Mg2CdZnS4 in P-42m was studied in r2SCAN, where its heat of formation equals -1.3 eV atom⁻¹.
Y2In2GaN5 in R-3m (-2.25% biaxial strain in the (10-10) plane) was studied in r2SCAN (remark: without LO-TO splitting), where its highest-frequency Γ mode without LO–TO splitting equals 620 cm⁻¹.
SrPt₂ZnMg in I4̄m2 was studied in PET-OMAD-S (machine-learned potential), where its minimum optical phonon frequency ω_min at the Γ point (imaginary modes negative) equals 79.51 cm⁻¹.
Nb3Mo2WB6 in C2 was studied in rev-vdW-DF2 (remark: doubtful: it includes the strain energy of another functional's geometry), where its heat of formation equals -0.7 eV atom⁻¹.
BaMgN₁₂ in F222 was studied in LDA (remark: doubtful), where its harmonic average of the effective mass of holes over crystal directions equals 1.784 m0.
Within r2SCAN, BaCa2Zn in P4/mmm is found to have a cell volume per atom of 38 A^3/atom.
Within HSEsol, Ta₃Rh in Fm3̄m is found to have a near-Fermi-level density of states (DOS, window half-width ≈ 0.2 eV) of 0.325 states/eV per atom and a mean Fermi velocity ⟨vF⟩ of 4.300 10⁵ m/s.
Zr₂AuGa in I4/mmm was studied in HSE06, where its calculated band gap Eg equals 0.0 eV.
RbCN in Pmmn was studied in LDA, where its total (electronic + ionic) dielectric constant equals 4.
Ru₂CoAl₄ in R3̄m was studied in optPBE-vdW, where its cell volume per atom equals 15 A^3/atom.
Within HSE06+BSE, Li₅H₄F in R3̄m is found to have a binding energy Eb of the lowest-energy direct exciton of 0.449 eV, a first bright exciton energy EX of 4.267 eV and a refractive index at λ = 589 nm from the Bethe–Salpeter equation of 2.108.
Within HSE06, Sn5S2Se2Te in R3m is found to have a cell volume per atom of 28 A^3/atom.
Sn₂S₃Te in Pmn2₁ was studied in r²SCAN+D3(BJ), where its max. Γ phonon freq. (computed cell) equals 325.7 cm⁻¹.
Li2MgCdBiSb in Pmm2 was studied in HSE06, where its calculated band gap Eg equals 0.9 eV.
La₂RhSe in P4/mmm was studied in r²SCAN+SOC, where its heat of formation equals -1.4 eV atom⁻¹.
Within LAK, BaSr₂SnO in P4/mmm is found to have a heat of formation of -1.6 eV atom⁻¹.
TaNO in I41md (+1.5% biaxial strain in the (001) plane) was studied in LDA, where its ⟨ε∞⟩ equals 7.801, its orientationally averaged refractive index in the long-wavelength limit equals 2.793 and its double refraction (ne − no) equals -0.160.
Within HSE06, LaNi₂P₂ in I4/mmm (+2% biaxial strain in the (001) plane, other dimensions held) is found to have a calculated band gap Eg of 0.0 eV. In experiments on unstrained LaNi2P2 (I4/mmm), the band gap is 0 eV (a metal, no gap).
CdPbSe₂ in P4/mmm was studied in PET-OMat-S (machine-learned potential), where its cell volume per atom equals 27 A^3/atom.
Zn₂PbGeP₄ in I4̄ was studied in rev-vdW-DF2+U, where its excess enthalpy over a mechanical mixture of I4̄2d ZnGeP₂ and I4̄2d ZnPbP₂ equals 11.52 meV/atom.
Within r²SCAN+D3(BJ), HfPtSe3Te in P3m1 (+0.75% biaxial strain in the (0001) plane) (remark: without LO-TO splitting) is found to have a highest-frequency Γ mode without LO–TO splitting of 216 cm⁻¹.
Within r2SCAN, Si5C in I-4m2 is found to have a near-Fermi-level density of states (DOS, window half-width ≈ 0.2 eV) of 0.032 states/eV per atom.
Within r2SCAN, MgAs₂ in I4₁22 (remark: without LO-TO splitting) is found to have a highest-frequency Γ mode without LO–TO splitting of 288 cm⁻¹.
Ag₅InGe in P4/mmm was studied in mBEEF, where its near-Fermi-level density of states (DOS, window half-width ≈ 0.2 eV) equals 0.342 states/eV per atom.
Within PET-OMat-S (machine-learned potential), Lu₄Pd₃PtBi₄ in P4̄3m is found to have a heat of formation of -0.9 eV atom⁻¹.
Within r2SCAN, Cu₂CdHfS₂Se₂ in Fmm2 (remark: without LO-TO splitting) is found to have a highest-frequency Γ mode without LO–TO splitting of 357 cm⁻¹.
Within WC, Cu₂Sn in Fm3̄m is found to have a calculated band gap Eg of 0.0 eV.
Within rev-vdW-DF2, alpha-O in C2/m (at 1.5 GPa) is found to have a cell volume per atom of 15 A^3/atom.
CdTiTeO6 in P312 (on the lattice of MgTiTeO6) was studied in HSE06, where its calculated direct gap Eg,dir equals 4.282 eV.
CaRu2P2 in I4/mmm (on the lattice of YbRu2P2) was studied in HSE06, where its near-Fermi-level density of states (DOS, window half-width ≈ 0.2 eV) equals 0.204 states/eV per atom.
Ta₂CdCl₆ in C2/m (on the lattice of V2CdCl6) was studied in rVV10, where its avg. NN distance rNN equals 2.573 Å and its avg. NN distance at the Ta site (6 neighbors) equals 2.577 Å.
Within r2SCAN, Zr₂In in I4/mmm is found to have a cell volume per atom of 23 A^3/atom.